Computed values

We ran SevenNet-0 (machine-learned potential) on Sb on a lattice site (site 1 of 2) in 4H-Ge (space group P6$_{3}$/mmc) (1-in-32 replacement) and found that its substitution energy is 0.29 eV.

We ran DFT-PBEsol on LaP$_{3}$O$_{9}$ (space group C222$_{1}$) and found that its formation energy is -2.54 eV per atom.

We ran DFT-PBE on C substituting for N in β-TaNO (space group P21/c) (1 in 8) and found that its net spin moment of the cell is 0.999 μB and its largest spin moment on one atom is 0.231 μB.

When MgO (space group Fm$\bar{3}$m) is calculated with HSE06@PBE, the computed band gap is 6.52 eV. Measurements on it find a band gap of 7.8 eV (rock-salt, approximate).

We ran revPBE+D3(BJ) on a neutral Cd monovacancy in a sheet of CdF$_{2}$ (36-atom simulation cell, F-rich chemical potentials) (remark: doubtful: it includes the strain energy of another functional's geometry) and found that its formation energy is 1.54 eV.

When O at the N position (site 1 of 2) in Hf$_{5}$CN$_{4}$ (space group R$\bar{3}$m) (25% O doping) is calculated with DFT-PBEsol, the density of states within about 0.4 eV of the Fermi level is 0.312 states/eV per atom.

When the (10$\bar{1}$0) face of TiNbAlC (space group P$\bar{3}$m1) (5.3 Å slab) is calculated with DFT-PBEsol, the work function is 4.39 eV.

We ran DFT (r2SCAN) on the (1 1 0) face of AgNiAl (space group I4mm) (10.6 Å slab) and found that its density of states within about 0.2 eV of the Fermi level is 0.507 states/eV per atom.

When the (0 0 1) face of rock-salt KCl (9.4 Å slab) is calculated with PBE0@PBE, the computed band gap is 6.99 eV. In the lab, bulk KCl (NaCl structure, Fm-3m) shows a band gap of 8.5 eV (approximate value).

We ran DFT (LDA) on neutral F at an interstitial site in Ge$_{2}$As$_{2}$Te$_{5}$ (space group P$\bar{3}$m1) (36-atom supercell, elemental reference states) (remark: doubtful: it includes the strain energy of another functional's geometry) and found that its formation energy is -2.00 eV.

We ran revPBE on the (0 0 1) face of Si-II (4.6 Å slab) and found that its computed band gap is 0.00 eV. Experiment gives bulk Si (cubic, Fd-3m) a band gap of 1.11 eV.

When a two-dimensional structure of W$_{3}$S$_{4}$Se$_{2}$ (space group Cm) (1-layer-thick film) is calculated with DFT (LDA) (remark: doubtful), the electron affinity is 3.65 eV.

We ran SevenNet-l3i5+D3(BJ) (machine-learned potential) on Hg3BiSbS2Cl8 (space group Cm) and found that its shear modulus (Hill average) is 9.44 GPa, its Young's modulus (Hill average) is 25.50 GPa, its highest zone-centre vibration of the computed cell is 333.0 cm⁻¹, its energy of mixing from Hg3Bi2S2Cl8 and Hg3Sb2S2Cl8 in the C2/m structure is 0.705 meV/atom, its Poisson's ratio (Hill average) is 0.351 and its longitudinal speed of sound in a polycrystal is 2.777 km/s.

We ran rev-vdW-DF2 on a two-dimensional structure of SnTe (space group R$\bar{3}$m) (1-layer-thick film) and found that its computed smallest direct gap is 0.987 eV. As measured, SnTe (ferroelectric distorted rock salt, 1 unit cell thick, Fm-3m) has a band gap of 1.5 eV (few layers, film, 0.63 nm, (001) face, 4.7 K, scanning tunneling spectroscopy).

When P substituting for S (site 1 of 4) in WMo3S8 (space group Pmm2) (1 in 16) is calculated with r2SCAN+D3(BJ), the lattice constant a is 3.184 Å, the lattice constant b is 12.13 Å, the lattice constant c is 5.511 Å, the mean distance from the doped site to its 3 nearest neighbours is 2.407 Å and the change in volume per atom is -0.825 %.

When a neutral Hf-on-Al antisite (site 2 of 4) in Al4HfZrC5 (space group R3m) (33-atom cell) is calculated with DFT (r2SCAN), the density of states within about 0.4 eV of the Fermi level is 0.094 states/eV per atom.

When LiAgO (space group I4/mmm) is calculated with DFT (r2SCAN), the elastic constant C44 is 14.68 GPa, the Poisson's ratio (Hill average) is 0.344, the longitudinal speed of sound in a polycrystal is 4.417 km/s, the transverse speed of sound in a polycrystal is 2.151 km/s and the elastic Debye temperature is 304.6 K.

When the (010) surface of CoNiAl2 (space group Pmc21) (14.8 Å film) is calculated with DFT (r2SCAN) (remark: doubtful: it includes the strain energy of another functional's geometry), the surface energy is 2.14 J/m².

When a sheet of SiH (space group P-3m1) (2 layers) is calculated with PBEsol+D3, the computed smallest direct gap is 2.287 eV.

When a (110)-oriented film of CdSe (thickness ~13 Å, Te replacing the outermost Se atoms) is calculated with DFT (LDA), the computed band gap is 0.71 eV.

We ran DFT-PBE on MoGeSi (space group Pnma) (remark: doubtful: it includes the strain energy of another functional's geometry) and found that its formation energy is -0.25 eV per atom.

When YSb$_{2}$O$_{4}$Br (space group P4/mmm) is calculated with DFT-PBEsol, the volume is 15.9 Å³ per atom.

We ran DFT-PBEsol on the (0 1 0) face of ordered Sn$_{0.5}$Si$_{0.5}$O$_{2}$ (space group Cmmm) (6.4 Å slab) and found that its ionization potential is 7.57 eV.

When chalcopyrite CuInS$_{2}$ (space group I$\bar{4}$2d) is calculated with MACE-MPA-0+D3(BJ) (machine-learned potential), the volume is 21.1 Å³ per atom. When it is measured, the volume is 21.20 Å³/atom (diffraction).

We ran PBEsol+D3(BJ) on the (110) surface of SrCaTe2 (space group P4/mmm) (19.4 Å film) and found that its electron affinity is 2.62 eV.

When Bi at the Mg position in SrMg$_{2}$FeH$_{8}$ (space group P$\bar{3}$m1) (1-in-6 replacement) is calculated with PW91 (remark: doubtful), the net spin moment of the cell is 0.326 μB and the largest spin moment on one atom is 0.062 μB.

When Cl at the Se position (site 2 of 4) in ordered W$_{0.75}$Mo$_{0.25}$Se$_{2}$ (space group Pmm2) (1-in-16 replacement) is calculated with DFT (LDA) (remark: doubtful: the cell's symmetry or starting geometry may have kept it from a lower structure), the net spin moment of the cell is 0.000 μB and the largest spin moment on one atom is 0.000 μB.

When C substituting for N (site 4 of 8) in GeHf5N8 (space group Pm) (12.5% C) is calculated with DFT-PBE, the net spin moment of the cell is 1 μB and the largest spin moment on one atom is 0.452 μB.

We ran DFT-PBEsol on Ga$_{3}$BP$_{4}$ (space group R3m) (remark: doubtful: it includes the strain energy of another functional's geometry) and found that its formation energy is -0.23 eV per atom.

We ran DFT (LDA) on YTaMo2W2 (space group Imm2) (remark: doubtful: it includes the strain energy of another functional's geometry) and found that its energy of mixing from YTaW4 and YTaMo4 in the F-43m structure is 2.319 meV/atom.

We ran DFT (r2SCAN) on the (0 1 0) face of monoclinic HfO$_{2}$ (7.7 Å slab) and found that its mean distance to the nearest neighbour is 2.002 Å, its distance between the film's outermost nuclei is 6.717 Å and its shortest distance between two atoms is 1.907 Å.

When the (0 1 0) face of Au$_{2}$S$_{3}$ (space group Fdd2) (7.1 Å slab) is calculated with DFT-PBEsol, the surface energy is 0.51 J/m².